{"compound": "Co2FeSn", "space_group": "P4/mmm", "method": "PBEsol", "magnetic moment [μB/atom]": 1.31, "lab value": "Co2FeSn (Fm-3m): saturation moment per atom 1.295 μB (film, 5 K, magnetometry)"}
{"compound": "Zr2CuAs4", "space_group": "P-4m2", "system": "+0.75% biaxial strain in the (001) plane", "method": "r2SCAN", "strain normal to the (001) plane [%]": -0.970}
{"compound": "RbKCa₂As₂", "space_group": "P4mm", "method": "HSE06", "remark": "doubtful: it includes the strain energy of another functional's geometry", "formation energy [eV/atom]": -0.95}
{"compound": "K₅AgO₂Te", "space_group": "P4/mmm", "method": "r2SCAN", "mean electronic relative permittivity": 3.190, "long-wavelength refractive index (mean over directions)": 1.786}
{"compound": "SnGe4Pb", "space_group": "P3m1", "method": "r2SCAN", "density of states within about 0.2 eV of the Fermi level [states/eV per atom]": 0.095}
{"compound": "CdPSeS₂", "space_group": "C2/m", "method": "LMBJ", "theoretical smallest direct gap [eV]": 3.183}
{"compound": "BaAlGaSe₄", "space_group": "Ama2", "method": "HSE06", "theoretical band gap [eV]": 3.38}
{"compound": "NbAuLi", "space_group": "Cmme", "method": "HSE06", "theoretical band gap [eV]": 0.00}
{"compound": "lithium niobate-type zinc metagermanate", "system": "+3.6% shear strain between [1-100] and [11-20]", "method": "MACE-MPA-0 (machine-learned potential)", "energy relative to the unstrained cell [meV/atom]": 4.018, "shear stress [GPa]": 3.599}
{"compound": "Na3AgI3Br", "space_group": "Pm-3m", "method": "vdW-DF-cx", "Poisson's ratio (Hill average)": 0.293, "longitudinal speed of sound in a polycrystal [km/s]": 2.968, "transverse speed of sound in a polycrystal [km/s]": 1.607, "elastic Debye temperature [K]": 170.9}
{"compound": "ScHfRhZn", "space_group": "P4mm", "method": "r2SCAN", "remark": "doubtful", "density of states within about 0.2 eV of the Fermi level [states/eV per atom]": 0.770, "mean Fermi velocity [10⁵ m/s]": 3.096}
{"compound": "LaInF₆", "space_group": "Fm-3m", "method": "SevenNet-l3i5 (machine-learned potential)", "shear modulus (Hill average) [GPa]": 22.27, "Young's modulus (Hill average) [GPa]": 60.08, "elastic constant C11 [GPa]": 168.5, "elastic constant C12 [GPa]": 15.11, "elastic constant C44 [GPa]": 6.36, "Poisson's ratio (Hill average)": 0.349}
{"compound": "Ba2TaSnO6", "space_group": "P4/mmm", "system": "+0.75% uniaxial strain along [110]", "method": "PBEsol", "density of states within about 0.2 eV of the Fermi level [states/eV per atom]": 0.101, "energy relative to the unstrained cell [meV/atom]": 0.523, "uniaxial stress, positive in tension [GPa]": 1.548}
{"compound": "niobium diantimonide", "space_group": "Immm", "method": "LDA", "density of states within about 0.2 eV of the Fermi level [states/eV per atom]": 0.959}
{"compound": "Au₃Cd", "space_group": "Pm-3m", "method": "optB88-vdW", "remark": "doubtful", "mean Fermi velocity [10⁵ m/s]": 11.29}
{"compound": "NbNiGe", "space_group": "I4/mmm", "method": "r2SCAN", "formation energy [eV/atom]": -0.48}
{"compound": "Hg₃Zn₂Te₅", "space_group": "I-4m2", "method": "PBEsol", "shear modulus (Hill average) [GPa]": 16.95, "Young's modulus (Hill average) [GPa]": 45.15, "elastic constant C11 [GPa]": 71.51, "elastic constant C12 [GPa]": 25.19, "elastic constant C13 [GPa]": 37.91, "elastic constant C33 [GPa]": 58.27}
{"compound": "In₃Al₂AsSb₄", "space_group": "R3m", "system": "at 1.5 GPa", "method": "SevenNet-l3i5 (machine-learned potential)", "remark": "without LO-TO splitting", "highest zone-center phonon [cm-1]": 335}
{"compound": "CaAuB", "space_group": "P-6m2", "method": "N12", "lowest optical phonon at the zone centre (negative if imaginary) [cm⁻¹]": 156.7}
{"compound": "Pb₅SnS₅Se", "space_group": "P3m1", "system": "+3.6% biaxial strain in the (0001) plane", "method": "r2SCAN", "energy relative to the unstrained cell [meV/atom]": 16.58, "mean in-plane stress, positive in tension [GPa]": 2.692}
{"compound": "SrAg₅", "space_group": "P6/mmm", "system": "-3% biaxial strain in the (11-20) plane", "method": "HSE06", "theoretical band gap [eV]": 0.00}
{"compound": "TaAu", "space_group": "P4/nmm", "method": "AM05", "density of states within about 0.2 eV of the Fermi level [states/eV per atom]": 1.021, "mean Fermi velocity [10⁵ m/s]": 2.870}
{"compound": "KAuS", "space_group": "Pnma", "method": "PBEsol", "lowest optical phonon at the zone centre (negative if imaginary) [cm⁻¹]": 19.55}
{"compound": "Pt4SO3", "space_group": "I-42m", "method": "r2SCAN", "formation energy [eV/atom]": -0.44}